Simulation summary

LiBS2 (P3m1), -1% uniaxial strain along [0001] by GW (G0W0@PBE) => calculated minimum vertical band gap 2.506 eV
antifluorite Na2S (Fm-3m), +0.5% biaxial strain in the (001) plane by PBE0@PBE => calculated minimum vertical band gap 4.050 eV
Al2BiLaO6 (P42/mcm), +1.5% [100] uniaxial strain, lateral dimensions fixed by PBEsol+D3 => calculated minimum vertical band gap 2.880 eV
H2Mg2SiO5 (Imm2) by r²SCAN => calculated minimum vertical band gap 5.341 eV
WCaBa2O6 (I4/m), under biaxial strain of -4.5% in the (110) plane by HSE06@PBE => calculated minimum vertical band gap 4.858 eV [experimental value: unstrained WCaBa2O6 (I4/m): optical gap 3.6 eV (at room temperature, from the onset of optical absorption)]
SnHfPb2O6 (P4/mmm) by WC => calculated minimum vertical band gap 2.328 eV
ZnCl2 (R-3m), under an applied pressure of 1.5 GPa by GW (G0W0@PBEsol) => calculated minimum vertical band gap 6.371 eV
V2AgLiCs4O8 (Cm), ε_[100] = +3%, uniaxial by HSE06 => calculated minimum vertical band gap 4.690 eV
Cd3Pb3S2Se4 (P4mm), under biaxial strain of +1.6% in the (110) plane by HSEsol => calculated minimum vertical band gap 1.332 eV
InSc2N3 (P-3m1) by HSEsol => calculated minimum vertical band gap 3.334 eV
Al2AsSb (P3m1), -2% biaxial strain in the (0001) plane by GGA-PBEsol => calculated minimum vertical band gap 0.380 eV
spinel Ga2CdO4 by HSE06@PBE => calculated minimum vertical band gap 3.309 eV [experimental value: band gap 3.5 eV (powder, diffuse reflectance)]
ZrGe2SiO8 (C2), under biaxial strain of +1.5% in the (001) plane by GGA-PBE => calculated minimum vertical band gap 4.207 eV
ordered Sr0.5Ca0.5HfO3 (P4/mmm), under an applied pressure of 3 GPa by GW (G0W0@PBE) => calculated minimum vertical band gap 5.532 eV
HfPtS4 (P2/m), +2% biaxial strain in the (100) plane by HSE06 => calculated minimum vertical band gap 1.853 eV
ordered Ga0.5Al0.5As0.5Sb0.5 (R3m) by PBE+D3(BJ) => calculated minimum vertical band gap 0.373 eV
CaF2 (Fm-3m), +4.5% shear strain between [001] and [110] by GW (G0W0@PBE) => calculated minimum vertical band gap 10.89 eV [experimental value: unstrained CaF2 (fluorite, Fm-3m): smallest direct gap 11.7 eV (single crystal, Γ15-Γ1 interband transition, above exciton peak, reflection spectra)]
PbO, sheet by GGA-PBE => calculated minimum vertical band gap 2.552 eV
Ti2PbCaO6 (P4/mmm) by r²SCAN => calculated minimum vertical band gap 1.940 eV
ordered Ga0.5Al0.5P0.25As0.75 (P-4m2), under biaxial strain of +1% in the (001) plane by GW (G0W0@PBE) => calculated minimum vertical band gap 1.769 eV
brookite TiO2 (Pbca), -0.5% uniaxial strain along [010] by GGA-PBE => calculated minimum vertical band gap 2.329 eV [experimental value: unstrained TiO2 (brookite, Pbca): band gap 3.2 eV (direct)]
ordered Ba0.5Sr0.5ZrO3 (Imm2) by RPBE => calculated minimum vertical band gap 3.532 eV
ordered Ga0.625Al0.375Se (P3m1) by HSE06@PBE => calculated minimum vertical band gap 1.973 eV
HfSSe (P3m1) by HSE06@PBE => calculated minimum vertical band gap 2.541 eV